First-principles data

Task: estimate the DFT (r2SCAN) result for ordered Hg₀.₃₇₅Zn₀.₆₂₅S₀.₇₅Te₀.₂₅ (P3m1, No. 156).
Answer: volume 24.1 Å³ per atom

Q: What does BEEF-vdW give for intermetallic PdCuZn₄ (C2/m, No. 12)?
A: The volume is 14.5 Å³ per atom.

Task: estimate the MACE-MPA-0 (machine-learned potential) result for CuPTe₃ (P4₂/mnm, No. 136).
Answer: volume 29.6 Å³ per atom

Q: What does DFT-PBEsol give for CdAg₂GeS₃Se (Cm, No. 8)?
A: The volume is 23.0 Å³ per atom.

Q: What does PET-OMAD-S (machine-learned potential) give for ordered Ba₀.₂₅Sr₀.₇₅ZrO₃ (P-42m, No. 111) (+0.5% biaxial strain in the (001) plane)?
A: The volume is 14.0 Å³ per atom.

Q: What does DFT (r2SCAN) give for intermetallic Fe₄Co₃Pt₂ (Imm2, No. 44)?
A: The volume is 12.6 Å³ per atom.

Task: estimate the DFT (r2SCAN) result for the chromium tin tantalum oxide CrSn₂TaO₈ (Immm, No. 71).
Answer: volume 11.5 Å³ per atom

Task: estimate the PET-OMat-S (machine-learned potential) result for Ru8Ag (I4/mmm).
Answer: volume 14.7 Å³ per atom

Task: estimate the hybrid DFT (HSE06) result for chalcopyrite InAuSe₂.
Answer: volume 27.7 Å³ per atom

Task: estimate the DFT (r2SCAN) result for FeBaS₂O₈ (P-3m1, No. 164) (-0.75% uniaxial strain along [0001]).
Answer: volume 14.4 Å³ per atom

Q: What does PET-OMat-S (machine-learned potential) give for WPt5 (P4/mmm)?
A: The volume is 15.6 Å³ per atom.

Q: What does r2SCAN+D3(BJ) give for h-W₂N₃ (+2.4% uniaxial strain along [0001])?
A: The volume is 11.4 Å³ per atom.

As measured, La3Te4 (I-43d) has a volume of 31.88 Å³/atom (diffraction).
Task: estimate the r2SCAN+rVV10 result for the lanthanum telluride La₃Te₄ (R-3m, No. 166).
Answer: volume 37.8 Å³ per atom

Task: estimate the PET-OMat-S (machine-learned potential) result for GeC (P3m1, No. 156) (at 5 GPa).
Answer: volume 11.9 Å³ per atom

In the lab, UB12 (Fm-3m) shows a volume of 8.01 Å³/atom (diffraction).
Task: estimate the r2SCAN+D3(BJ) result for the uranium boride UB₁₂ (Fm-3m, No. 225).
Answer: volume 7.8 Å³ per atom

Task: estimate the PET-OMat-S (machine-learned potential) result for intermetallic TaAg (Pm-3m, No. 221).
Answer: volume 17.9 Å³ per atom

Q: What does DFT-PBEsol give for intermetallic TaPd₇ (Fm-3m, No. 225)?
A: The volume is 14.7 Å³ per atom.

Experiment gives MoNi3 (Pmmn) a volume of 11.90 Å³/atom (diffraction).
Q: What does DFT-PBEsol give for intermetallic MoNi₃ (Pmmn, No. 59)?
A: The volume is 11.4 Å³ per atom.

Q: What does hybrid DFT (HSE06) give for the lead cadmium tin sulfide PbCdSn₂S₄ (P2/m, No. 10)?
A: The volume is 24.2 Å³ per atom.

Task: estimate the vdW-DF2 result for ordered Ta₀.₅Nb₀.₅As (Imm2, No. 44) (-1.2% biaxial strain in the (001) plane).
Answer: volume 18.9 Å³ per atom

Task: estimate the DFT (r2SCAN) result for the calcium magnesium titanium oxide CaMgTi₄O₁₀ (Amm2, No. 38).
Answer: volume 13.9 Å³ per atom

Q: What does DFT (r2SCAN) give for Mn4GaC2As (P-6m2) (spins ferromagnetic) (remark: doubtful)?
A: The volume is 11.5 Å³ per atom.

Task: estimate the DFT (LDA) result for intermetallic ZrRuMnAl (F-43m, No. 216) (-1.6% uniaxial strain along [001]).
Answer: volume 14.2 Å³ per atom

As measured, Ba2MnS3 (Pnma) has a volume of 27.35 Å³/atom (25 K, diffraction).
Q: What does r2SCAN+rVV10 give for the barium manganese sulfide Ba₂MnS₃ (Pnma, No. 62) (remark: not the ground state)?
A: The volume is 27.1 Å³ per atom.

Q: What does HSE06+D3 give for Kr (Fm-3m, No. 225) (at 4 GPa)?
A: The volume is 33.5 Å³ per atom.

Q: What does MACE-MPA-0 (machine-learned potential) give for the hafnium tungsten oxide Hf₇W₆O₃₀ (P3, No. 143)?
A: The volume is 14.3 Å³ per atom.

Task: estimate the LAK result for K₂GeBr₆ (I4/m, No. 87).
Answer: volume 30.9 Å³ per atom

Task: estimate the DFT (r2SCAN) result for intermetallic Ir₂AgCu₃Al₂ (R3m, No. 160) (+1% biaxial strain in the (0001) plane).
Answer: volume 13.5 Å³ per atom

Task: estimate the hybrid DFT (HSE06) result for AlIn₂PAs₂ (P3m1, No. 156) (at 3 GPa).
Answer: volume 24.5 Å³ per atom

Task: estimate the HISS result for the strontium vanadium oxide Sr₂VO₃ (C2/m, No. 12).
Answer: volume 14.2 Å³ per atom

Task: estimate the hybrid DFT (HSE06) result for Ag2InAsSe4 (I-4).
Answer: volume 28.2 Å³ per atom

Q: What does DFT-PBEsol give for Mg₃S₂Te (P-3m1, No. 164)?
A: The volume is 20.0 Å³ per atom.